First-principles data

## zinc-blende InP
PBE results
remark: without LO-TO splitting
highest zone-center phonon frequency: 285 cm⁻¹
experiment: highest zone-centre phonon = 305 cm⁻¹ (zinc blende, single crystal, 300 K, Raman scattering)

## alpha-quartz GeO2 (P3221)
PBE results
remark: without LO-TO splitting
highest zone-center phonon frequency: 882 cm⁻¹
experiment: highest zone-centre phonon = 960 cm⁻¹ (Raman)

## YAl₃ (Fm-3m)
PBEsol results
remark: without LO-TO splitting
highest zone-center phonon frequency: 256 cm⁻¹

## cubic Laves phase ZrZn₂
PBEsol results
remark: without LO-TO splitting
highest zone-center phonon frequency: 326 cm⁻¹

## CuAu-ordered CuInSe₂, +3% uniaxial strain along [001], other dimensions held
PET-OMat-S (machine-learned potential) results
remark: without LO-TO splitting
highest zone-center phonon frequency: 192 cm⁻¹
experiment: unstrained CuInSe2 (I-42d): highest zone-centre phonon = 212 cm⁻¹ (unpolarised far-infrared reflectivity)

## MgBeS₄ (P2₁/c)
PET-OMAD-S (machine-learned potential) results
remark: without LO-TO splitting
highest zone-center phonon frequency: 476 cm⁻¹

## GeSSe (P3m1)
rev-vdW-DF2 results
remark: without LO-TO splitting
highest zone-center phonon frequency: 333 cm⁻¹

## Zr₃HfO₈ (P-43m)
SevenNet-l3i5 (machine-learned potential) results
remark: without LO-TO splitting
highest zone-center phonon frequency: 714 cm⁻¹

## TiO₂-II
PBEsol results
remark: without LO-TO splitting
highest zone-center phonon frequency: 804 cm⁻¹
experiment: TiO2 (P42/mnm): highest zone-centre phonon = 828 cm⁻¹ (300 K, polarised Raman)

## InBPBi (Pmm2)
MACE-MPA-0 (machine-learned potential) results
remark: doubtful: it relaxed to a cell whose proportions differ from the given one's by over 8%; without LO-TO splitting
highest zone-center phonon frequency: 524 cm⁻¹

## δ-WN (P-6m2)
PBE results
remark: without LO-TO splitting
highest zone-center phonon frequency: 461 cm⁻¹

## Y₄Ga₃AlN₈ (P3m1)
PET-OMat-S (machine-learned potential) results
remark: without LO-TO splitting
highest zone-center phonon frequency: 707 cm⁻¹

## 2H-Ag, -1.5% biaxial strain in the (0001) plane
PBE+D3(BJ) results
remark: without LO-TO splitting
highest zone-center phonon frequency: 184 cm⁻¹

## BiGa (Fm-3m)
PET-OMAD-S (machine-learned potential) results
remark: without LO-TO splitting
highest zone-center phonon frequency: 109 cm⁻¹

## fluorite-type Al2Cu (Fm-3m)
PBEsol results
remark: without LO-TO splitting
highest zone-center phonon frequency: 288 cm⁻¹

## AuCNS (P63mc)
PBEsol results
remark: without LO-TO splitting
highest zone-center phonon frequency: 2189 cm⁻¹